First-principles data

Within HSE06, Ga4NAs2Sb (space group I-42m) (at 1.5 GPa) is found to have a mean atomic volume of 20.1 Å³ per atom.
Hf4VMo3Ga4 (space group I-42m) was studied in PBEsol, where its mean atomic volume equals 16.8 Å³ per atom.
Within LDA, rhombohedral ordered Cd₀.₂₅Zn₀.₇₅Te (space group R3m) is found to have a mean atomic volume of 28.8 Å³ per atom.
rhombohedral MgHg₄S₄Se (space group R3m) (+0.8% equibiaxial strain in (0001)) was studied in PBEsol+D3(BJ), where its mean atomic volume equals 25.2 Å³ per atom.
Within SCAN, NbCd3 (space group Pm-3m) is found to have a mean atomic volume of 19.1 Å³ per atom. As measured, it has a volume of 18.72 Å³/atom (diffraction).
Within PBEsol, SiSe2 (space group P6322) is found to have a mean atomic volume of 33.4 Å³ per atom. Experiment gives SiSe2 (Ibam) a volume of 28.28 Å³/atom (diffraction).
tetragonal ZrGaAl₂ (space group I4/mmm) (at 20 GPa) was studied in SCAN, where its mean atomic volume equals 15.1 Å³ per atom.
kesterite-type Ag₂ZnGeS₄ was studied in HISS, where its mean atomic volume equals 21.5 Å³ per atom.